formula  space group  functional  mean atomic volume [A^3/atom]  measured
Si2O3(SO4)  C2  DFT-HSE06  14.5  -
demicheleite-(I) (BiSI)  -  rev-vdW-DF2  30.8  volume 29.62 Å³/atom (diffraction)
BOF  Pca2_1  r2SCAN+D4  9.2  -
CsRbK4P2  R-3m  r2SCAN+rVV10  31.8  -
Ca2Co2RuGe5  Ibam  DFT-r2SCAN  16.7  -
FeCrO3  R-3  r2SCAN+U  9.9  -
RbScI3  Pnma  r2SCAN+rVV10  38.4  -
KFe2SbO5  C2/c  r2SCAN+U  15.2  -